First-principles data

compound, symmetry, case, measured, method, remark, average volume per atom [A^3/atom]
GaAlNP, No. 160, at 2.5 GPa, -, PET-MAD-S 1.6 (machine-learned potential), -, 15.1
cadmium mercury selenide Cd₄HgSe₅, No. 156, -1.2% (0001) biaxial strain, -, DFT (PBEsol), -, 28.1
tungsten hafnium selenide WHfSe₄, No. 156, -, -, r²SCAN+rVV10, -, 23.1
cobalt nickel silicide CoNi₃Si₈, No. 221, -0.5% (001) biaxial strain, -, DFT (r2SCAN), -, 12.7
niobium titanium nitride Nb₄TiN₅, No. 139, -0.5% (100) biaxial strain, -, DFT (PBE), -, 10.5
Au2ZnGeS4, I-42m, -, -, PET-MAD-S 1.6 (machine-learned potential), -, 21.0
scandium zinc thallium carbide ScZnTlC₂, No. 115, at 15 GPa, -, DFT (PBE), -, 14.6
copper gallium iodide CuGaI₄, No. 10, -, CuGaI4 (I-4): volume 35.91 Å³/atom (diffraction), r²SCAN+D3(BJ), -, 31.0
PdAuAg6, P4/mmm, -2% uniaxial strain along [001], -, DFT (r2SCAN), -, 16.9
lithium silver phosphide Li₂AgP, No. 63, -, -, DFT (PBE), -, 16.9
tantalum molybdenum sulfide TaMo₃S₈, No. 187, -1% (0001) biaxial strain, -, GFN1-xTB (tight binding), doubtful: it relaxed to a cell whose proportions differ from the given one's by over 8%, 17.3
zirconium titanium silicide ZrTiSi₂, No. 59, at 4 GPa, -, DFT (PBEsol), -, 15.7
intermetallic Ti₂CuAl, No. 65, +2.4% [100] uniaxial strain, -, DFT (r2SCAN), -, 15.2
indium aluminum nitride InAl₂N₃, No. 9, +0.75% (010) biaxial strain, -, DFT (PBEsol), -, 12.0
BaSrTa2O6, P4/mmm, -, -, DFT (PBE), -, 13.8
delafossite AgInO₂, No. 166, -, volume 14.63 Å³/atom (diffraction), DFT-LDA, -, 14.1